Simulation summary

AlIn2Sb3 in I4/mmm by rVV10 → density of states within about 0.2 eV of the Fermi energy 0.606 states/eV per atom
InGaFe6 in P4/mmm by AM05 → density of states within about 0.2 eV of the Fermi energy 0.458 states/eV per atom, electron spin polarization in an energy window around E_F -42.74 %, largest single-site spin moment (m_max) 2.387 μB
3R-calcium digermanide in R-3m by TM → density of states within about 0.2 eV of the Fermi energy 0.190 states/eV per atom, average v_F 4.385 10⁵ m/s
Al2Ga2Lu in I4/mmm, +2% equibiaxial strain in (001) by r2SCAN+D3(BJ) → density of states within about 0.2 eV of the Fermi energy 0.442 states/eV per atom
Cu5Ta3 in Cmmm by LDA (VWN) → density of states within about 0.2 eV of the Fermi energy 0.791 states/eV per atom
AgZr4 in C2/m by PBEsol → density of states within about 0.2 eV of the Fermi energy 1.072 states/eV per atom
Al2Ti5C3 in R-3m, +2% strain along [11-20], no Poisson relaxation by HISS → density of states within about 0.2 eV of the Fermi energy 0.214 states/eV per atom, strain-induced change in total energy 6.260 meV atom⁻¹, uniaxial stress (+ tensile, − compressive) 7.604 GPa
NbTaCaBaO6 in F-43m, +3% axial strain in the [001] direction by AM05 → density of states within about 0.2 eV of the Fermi energy 0.261 states/eV per atom
V3Te2Se4 in Cm, +2% strain along [010], no Poisson relaxation by optB88-vdW → density of states within about 0.2 eV of the Fermi energy 0.575 states/eV per atom
Pb2FeTaO6 (lead iron tantalate) in Pmm2 by MS2 (remark: not the ground state) → density of states within about 0.2 eV of the Fermi energy 0.069 states/eV per atom, electron spin polarization in an energy window around E_F -45.65 %, largest single-site spin moment (m_max) 4.032 μB; vs observed: Pb2FeTaO6 (alloy, R3m): ordered moment = 3.08 μB (for Fe, 10 K, neutron powder diffraction)
AuPdSi4 in P4/mmm by r2SCAN → density of states within about 0.2 eV of the Fermi energy 0.406 states/eV per atom
SnCuNi2 in Fm-3m, -2% equibiaxial strain in (111) by r2SCAN+SOC → density of states within about 0.2 eV of the Fermi energy 0.504 states/eV per atom, average v_F 6.539 10⁵ m/s, strain-induced change in total energy 10.79 meV atom⁻¹, mean in-plane normal stress in the tension-positive convention -6.866 GPa
V2Mn3CoPb2 in R3m by PBEsol (remark: doubtful: the average over energy may be far from the value at the Fermi level itself, and can even change the other way) → density of states within about 0.2 eV of the Fermi energy 0.728 states/eV per atom
In2GaPBi2 in I-4m2, +2.4% shear strain between [001] and [110] by r2SCAN → density of states within about 0.2 eV of the Fermi energy 0.040 states/eV per atom, strain-induced change in total energy 1.696 meV atom⁻¹, shearing stress 0.707 GPa
Co3Ru2Mn in C2/m, same cell size and shape as MnFe2Co3 by HSE06 → density of states within about 0.2 eV of the Fermi energy 0.413 states/eV per atom, electron spin polarization in an energy window around E_F -12.19 %, largest single-site spin moment (m_max) 3.393 μB
Sn2MoS5Se in P3m1 by LDA → density of states within about 0.2 eV of the Fermi energy 0.176 states/eV per atom
NiPt7 in Fm-3m by optB86b-vdW → density of states within about 0.2 eV of the Fermi energy 1.688 states/eV per atom, electron spin polarization in an energy window around E_F -24.73 %, largest single-site spin moment (m_max) 0.857 μB
TiZr4S5 in C2/m by BLYP → density of states within about 0.2 eV of the Fermi energy 0.608 states/eV per atom
AuCaSb in P63mc, +0.8% equibiaxial strain in (10-10) by LAK → density of states within about 0.2 eV of the Fermi energy 0.046 states/eV per atom
Co2RhNi2Al5 in P4mm by mBEEF (remark: doubtful) → density of states within about 0.2 eV of the Fermi energy 0.312 states/eV per atom, electron spin polarization in an energy window around E_F 15.49 %, largest single-site spin moment (m_max) 0.832 μB
As4Te3 in R-3m, same cell size and shape as As4Se3 by TASK → density of states within about 0.2 eV of the Fermi energy 0.169 states/eV per atom
NiPtCo3Mn5 in P4mm by LDA → density of states within about 0.2 eV of the Fermi energy 0.865 states/eV per atom, electron spin polarization in an energy window around E_F 47.98 %, largest single-site spin moment (m_max) 3.232 μB
VSCl in C2/m by LDA (remark: doubtful: the average over energy may be far from the value at the Fermi level itself, and can even change the other way) → density of states within about 0.2 eV of the Fermi energy 0.668 states/eV per atom
Pt2TeSe in P4/mmm by MVS → density of states within about 0.2 eV of the Fermi energy 0.460 states/eV per atom, average v_F 11.28 10⁵ m/s